Simulation summary

rhombohedral Li₄CaCdGe₂ in R-3m by SevenNet-0 (machine-learned potential) (remark: without LO-TO splitting) → top optical phonon 358 cm-1
β-GaSe in P63/mmc, +0.8% biaxial strain in the (0001) plane by PET-OMat-S+D3(BJ) (machine-learned potential) (remark: without LO-TO splitting) → top optical phonon 297 cm-1; vs experiment: unstrained GaSe (hexagonal layered (beta), P63/mmc): highest zone-centre phonon = 306.4 cm⁻¹ (single crystal, Raman scattering)
NbSe₂, sheet, lattice parameters set to NbS₂ values by DFT-PBE (remark: without LO-TO splitting) → top optical phonon 307 cm-1
cubic GaAl₃N₄ in P-43m, at p = 16 GPa by DFT-PBEsol (remark: without LO-TO splitting) → top optical phonon 763 cm-1
cubic Ge₅C₃ in P-43m by DFT (LDA) (remark: without LO-TO splitting) → top optical phonon 626 cm-1
cubic CoFe in Pm-3m by DFT (LDA) (remark: without LO-TO splitting) → top optical phonon 246 cm-1
trigonal HfZrSe₄ in P-3m1, +2.4% [1-100]/[11-20] shear strain by PET-OMAD-S+D3(BJ) (machine-learned potential) (remark: without LO-TO splitting) → top optical phonon 271 cm-1
half-Heusler TiCoSb, at p = 2 GPa by DFT-PBEsol (remark: without LO-TO splitting) → top optical phonon 271 cm-1; vs experiment: TiCoSb (half-Heusler, F-43m) at ambient pressure: highest zone-centre phonon = 264 cm⁻¹ (300 K, Raman spectroscopy)
rhombohedral NaInS₂ in R-3m by DFT-PBE (remark: doubtful; without LO-TO splitting) → top optical phonon 275 cm-1; vs experiment: NaInS2 (rhombohedral layered, R-3m): highest zone-centre phonon = 293 cm⁻¹ (film, 300 K, Raman)
orthorhombic AlBNSb in Pmm2 by PET-OMat-S (machine-learned potential) (remark: without LO-TO splitting) → top optical phonon 888 cm-1
wurtzite InP in P6₃mc, at p = 1.5 GPa by DFT-PBE (remark: without LO-TO splitting) → top optical phonon 324 cm-1; vs experiment: InP (zinc blende (B3), F-43m) at ambient pressure: highest zone-centre phonon = 306.9 cm⁻¹ (confocal micro-Raman)
L10 PdZn in P4/mmm, +1.6% uniaxial strain along [001] by DFT-PBEsol (remark: without LO-TO splitting) → top optical phonon 213 cm-1
cubic ReO₃, [001] axis strained uniaxially by +1% by DFT-PBEsol (remark: without LO-TO splitting) → top optical phonon 718 cm-1
YLuP4C4 in P4/m by PET-MAD-S 1.6 (machine-learned potential) (remark: without LO-TO splitting) → top optical phonon 1226 cm-1
wurtzite SiGe in P6₃mc, [1-100] axis strained uniaxially by +1% by PW91 (remark: without LO-TO splitting) → top optical phonon 396 cm-1; vs experiment: Si0.5Ge0.5 (diamond-type random alloy, Fd-3m): highest zone-centre phonon = 490 cm⁻¹ (film, 300 K, Raman scattering)
tetragonal zircon BiVO₄ by DFT-PBE (remark: without LO-TO splitting) → top optical phonon 837 cm-1; vs experiment: highest zone-centre phonon = 858 cm⁻¹ (Raman)
orthorhombic Li₂CoCl₄ in Cmmm by DFT-PBEsol (remark: without LO-TO splitting) → top optical phonon 345 cm-1
monoclinic Hg₃S₂Se in C2 by MACE-MPA-0+D3(BJ) (machine-learned potential) (remark: without LO-TO splitting) → top optical phonon 319 cm-1
orthorhombic HfNb₃O₈ in Immm by MACE-MPA-0 (machine-learned potential) (remark: without LO-TO splitting) → top optical phonon 567 cm-1
NbRuCoAl in P4mm by DFT (r2SCAN) (remark: without LO-TO splitting) → top optical phonon 386 cm-1
orthorhombic Pb₂ZrTiO₆ in Pmm2 by DFT (LDA) (remark: without LO-TO splitting) → top optical phonon 732 cm-1
cubic Pb₂LaNbO₆ in Fm-3m by DFT-PBEsol (remark: without LO-TO splitting) → top optical phonon 828 cm-1
hexagonal AlSn in P6₃/mmc, lattice parameters set to GaSn values by PET-MAD-S 1.6 (machine-learned potential) (remark: without LO-TO splitting) → top optical phonon 272 cm-1
MnP-type IrSi in Pnma, +4.5% [100]/[010] shear strain by DFT-PBE (remark: without LO-TO splitting) → top optical phonon 421 cm-1
Ti2HgN2 in P4mm by DFT-PBE (remark: without LO-TO splitting) → top optical phonon 611 cm-1
GaSBr, sheet, isotropic in-plane strain of +0.5% by DFT-PBEsol (remark: without LO-TO splitting) → top optical phonon 337 cm-1
tetragonal KLaIrO₄ in I4mm by SevenNet-l3i5 (machine-learned potential) (remark: without LO-TO splitting) → top optical phonon 561 cm-1
orthorhombic BaPbSn₂O₆ in Amm2, (001) biaxial strain, ε = -1% by DFT (r2SCAN) (remark: without LO-TO splitting) → top optical phonon 736 cm-1
trigonal Sn₂Zn₂S₃Se in P3m1 by SevenNet-l3i5 (machine-learned potential) (remark: without LO-TO splitting) → top optical phonon 274 cm-1
Hf2ZrSe6 in P-31m by PBE+D3(BJ) (remark: without LO-TO splitting) → top optical phonon 231 cm-1
orthorhombic In₂Al₂AsSb₃ in Pmm2, (100) biaxial strain, ε∥ = +1.6%, ε⊥ = 0 by DFT-PBEsol (remark: without LO-TO splitting) → top optical phonon 312 cm-1
LiCaSb in P4/nmm, +3% biaxial strain in the (001) plane by DFT-PBEsol (remark: without LO-TO splitting) → top optical phonon 372 cm-1